With PBE+D3(BJ), we obtain for a sheet of tetragonal BiOI [P4/nmm] (2 layers) an average nearest-neighbor distance of 2.692 Å, a separation of the outermost nuclei along the surface normal of 15.37 Å and an average interlayer spacing of 9.183 Å. Calculations on an Ag substitutional on Cu (site 1 of 2) in Cu2ZnHfS4 [I-4] (1 in 8) with GGA-PBEsol yield a ΔE_sub of 0.36 eV. Calculations on a two-dimensional (2D) nanosheet of NbMoSe4 [Pmma] (2 layers) with PBE+D3(BJ) yield a work function φ of 5.51 eV. With GGA-PBE, we obtain for the (100) facet of ordered PtGe0.5Si0.5 [Pmma] (5.0 Å film) a D(E) averaged from about 0.2 eV below to about 0.2 eV above EF of 0.173 states/eV per atom. Measurements on OsSe2 (Pa-3) find a formation enthalpy of -120.1 kJ/mol (cubic, 298 K). With GGA-PBEsol, we obtain for pyrite-type OsSe2 a heat of formation of -0.25 eV/atom. Calculations on the (100) facet of SrYCoO4 [I4mm] (7.4 Å film) with r2SCAN+rVV10 yield a CBM depth below vacuum of 3.14 eV. With GGA-PBEsol, we obtain for TaNb3P4 [C2] a heat of formation of -1.09 eV/atom. Calculations on the (11-20) facet of ordered CdSe0.5Te0.5 [P3m1] (4.5 Å film) with HSEsol yield an ionisation energy of 6.33 eV. Calculations on the (010) surface of Ge2BiSbTe5 [Cm] (12.3 Å film) with LDA (remark: doubtful: it includes the strain energy of another functional's geometry) yield an E_surf of 0.27 J m⁻². Calculations on the (110) surface of Ni3Cu2Al5 [P4/mmm] (8.3 Å film) with GGA-PBE yield a D(E) averaged from about 0.2 eV below to about 0.2 eV above EF of 0.397 states/eV per atom. With GGA-PBE, we obtain for the (110) surface of CaHF [F-43m] (7.7 Å film) a CBM depth below vacuum of 1.02 eV. With PBE0@PBE, we obtain for the (010) facet of Al2GeSiO7 [Cm] (7.8 Å film) a calculated smallest direct gap of 5.627 eV. Experiment gives LaNiBN (P4/nmm) a = 3.73 Å. With GGA-PBE, we obtain for LaNiBN [P4/nmm] a lattice parameter a of 3.746 Å and a cell parameter along the c axis of 7.471 Å. Calculations on a neutral Ca self-interstitial in CaCN2 [R-3m] (32-atom cell) with r²SCAN yield a greatest distance moved by any host atom of 0.691 Å. Calculations on a neutral Zr antisite on the Li site (next to 2 Cu, 2 Li, 6 Nb and 1 Zr) in LiZrNbCu [Pmm2] (32-atom cell, from the pure elements) with SevenNet-0 (machine-learned potential) yield a formation energy E_f of -0.22 eV. Calculations on the (111) facet of L12 Fe3Pd (4.3 Å film) with MEAM (force field) yield an E_surf of 1.97 J m⁻². With GGA-PBE, we obtain for the (001) facet of B20 RuSi (7.1 Å film) an average nearest-neighbor distance of 2.426 Å, a film thickness (nucleus to nucleus) of 5.484 Å and a minimum interatomic distance of 2.416 Å. Calculations on Si substituting for Al in Ti4Al2CN [P-3m1] (1 in 8) with GGA-PBEsol yield a ΔE_sub of -0.44 eV. With rSCAN, we obtain for a Pb substitutional on In (site 1 of 2) in In2Ga2Se3Te [P3m1] (1 in 8) (remark: doubtful: the moment doesn't fit the electron count, so bands are partly filled on this k-mesh) a net spin magnetization integrated over the cell of 0.773 μB and a largest single-site spin moment (m_max) of 0.114 μB. With LDA, we obtain for a neutral vacancy on the Ge sublattice (site 2 of 2) in α-Ge3N4 (28-atom cell, N-rich) (remark: doubtful: it includes the strain energy of another functional's geometry) a formation energy E_f of 8.64 eV. Calculations on Y3InN4 [Pm-3m] with SevenNet-0 (machine-learned potential) yield a heat of formation of -1.26 eV/atom. Calculations on a neutral vacancy on the Te sublattice (site 2 of 4) in ordered W0.25Mo0.75Te2 [P-6m2] (36-atom cell) with LDA (remark: doubtful: the moment doesn't fit the electron count, so bands are partly filled on this k-mesh) yield a calculated energy separation between the highest filled and lowest empty states of 0.000 eV. With PET-OMAD-S (machine-learned potential), we obtain for Ba2InBi [Amm2] an incompressibility of 25 GPa. With r²SCAN, we obtain for MgCdZn3Se5 [Imm2] an electron effective mass of 0.14 m₀.